Calculated properties

DFT-PBE run on W2Pb6O10Br3Cl (#38), under uniaxial strain of +1% in the [001] direction finished: volume per atom = 20.2 A^3/atom
vdW-DF run on AuCoSi4 (#166), biaxial ε∥ = -0.8%, (10-10) plane finished: mean density of states in a window of roughly ±0.2 eV centred on EF = 0.336 states/eV per atom
DFT-PBE run on AlCd2 (I4/mmm), on the lattice of AlAu2 finished: calculated bandgap energy = 0.00 eV
optB88-vdW run on Pt3S2Se4 (#12), C2/m ordering, 39% unlike pairs (remark: doubtful) finished: mean density of states in a window of roughly ±0.2 eV centred on EF = 0.165 states/eV per atom
DFT-PBEsol run on MoHfTi2Si4 (#25) (remark: doubtful: it includes the strain energy of another functional's geometry) finished: ΔEf = -0.46 eV/atom
DFT-PBE run on monoclinic CsH2PO4 (#11), biaxial ε∥ = +1.5%, (001) plane finished: calculated bandgap energy = 5.02 eV
HSE06@PBE run on GaPO4 (#82), under uniaxial strain of +3.6% in the [110] direction finished: calculated bandgap energy = 6.77 eV [measured: unstrained GaPO4 (P3121): band gap = 7.1 eV]
DFT-PBE run on CoCuSi2 (Pmn21) finished: mean density of states in a window of roughly ±0.2 eV centred on EF = 0.389 states/eV per atom
DFT-PBEsol run on Zn3CdS2Se2 (#160), biaxial ε∥ = +2.4%, (11-20) plane finished: volume per atom = 22.7 A^3/atom
DFT-PBE run on Al2NP (#156) finished: bulk elastic modulus = 106 GPa
PBE0@PBE run on GeSi3 (#115) finished: calculated bandgap energy = 1.47 eV
DFT-PBEsol run on Ge5Si11 (Pm), +0.5% biaxial strain in the (001) plane finished: electron band mass = 0.27 m₀
rev-vdW-DF2 run on Si5C4Ge (#44), under uniaxial strain of -3% in the [010] direction finished: mean density of states in a window of roughly ±0.2 eV centred on EF = 0.071 states/eV per atom
DFT-PBEsol run on Ti3S2Se4, nanosheet finished: mean density of states in a window of roughly ±0.2 eV centred on EF = 0.274 states/eV per atom
DFT-PBE run on TaScC2 (#194), biaxial ε∥ = +0.5%, (11-20) plane finished: volume per atom = 11.9 A^3/atom
r2SCAN+D4 run on In2SeS (#187) finished: softest optical mode frequency at q = 0 (negative if unstable) = 17.72 cm⁻¹